DFT results

Formula & Space group & System & Theory & Calculated smallest direct gap [eV] & observed \\
\hline
WSeTe & - & sheet, -1% biaxial strain in its plane & PBE0@PBE & 2.916 & - \\
cubic SrZrO3 & Pm-3m & - & hybrid DFT (HSE06) & 5.192 & - \\
B1 rubidium iodide & - & under 1.5 GPa pressure & GW (G0W0@PBE) & 6.084 & RbI (rocksalt, Fm-3m) at ambient pressure: band gap 6.1 eV \\
ordered W₀.₅Mo₀.₅SSe & P3̄m1 & ε_[11̄00] = +0.5%, uniaxial & r2SCAN+D3(BJ) & 1.372 & W0.5Mo0.5SSe (alloy, P63/mmc): optical gap 1.74 eV (nanostructure, UV-Vis absorbance) \\
CdZnSeTe & Pm & +2% biaxial strain in the (001) plane & HSE06@PBE & 1.294 & - \\
ordered W₀.₂₅Mo₀.₇₅Te₂ & Imm2 & - & vdW-DF2 & 0.876 & - \\
ordered Sc₀.₅In₀.₅N & R3̄m & (0001) plane strained biaxially by +2%, remaining dimensions unchanged & DFT (LDA) & 1.928 & - \\
Y₂HfTiO₇ & Cm & - & PW91 & 4.314 & - \\
ordered Ge₀.₁₂₅Si₀.₈₇₅ & P4̄3m & under uniaxial strain of +2% in the [111] direction, other dimensions fixed & HSE06@PBE & 0.922 & - \\
thallium gallium ditelluride & I4/mcm & lattice parameters set to TlInTe₂ values & HSE06@PBE & 1.192 & - \\
HfPtS₂Se₂ & P3m1 & ε_[11̄00] = -1%, uniaxial & DFT (PBE) & 1.253 & - \\
ordered Mg₀.₂₅Zn₀.₇₅S₀.₇₅Se₀.₂₅ & P3m1 & - & DFT (PBEsol) & 1.785 & - \\
Al₄NPAs₂ & Cm & +1.5% biaxial strain parallel to (001) & r2SCAN+rVV10 & 0.265 & - \\
Al₅BN₆ & P3m1 & - & GW (G0W0@PBE) & 5.731 & - \\
zinc-blende GaP & F-43m & - & PBE0 & 3.099 & smallest direct gap 2.77 eV (298 K, spectroscopic ellipsometry) \\
ZrTiCl8 & P2 & - & hybrid DFT (HSE06) & 3.787 & - \\
lithium aluminum tetrafluoride & R3̄m & - & DFT (LDA) & 6.578 & - \\
Ba3Ti2SnO9 & Pmm2 & - & DFT (r2SCAN) & 3.040 & - \\
zinc-blende cadmium(II) selenide & F4̄3m & - & MS2 & 0.921 & band gap 1.7 eV (sphalerite, 300 K, direct) \\
cubic caesium lead bromide & - & ε_[111] = -1.6%, uniaxial & PBE0 & 2.931 & - \\
ordered AgTa₀.₅Nb₀.₅O₃ & R3 & - & RPBE & 2.248 & - \\
In5PAs4 & I-4m2 & - & PBE0 & 0.830 & - \\
InGa7Se8 & P3m1 & - & PBE+D3(BJ) & 0.639 & - \\
wurtzite aluminium nitride & - & -0.8% biaxial strain parallel to (0001) & hybrid DFT (HSE06) & 5.926 & unstrained AlN (wurtzite, P63mc): band gap 6.28 eV (300 K) \\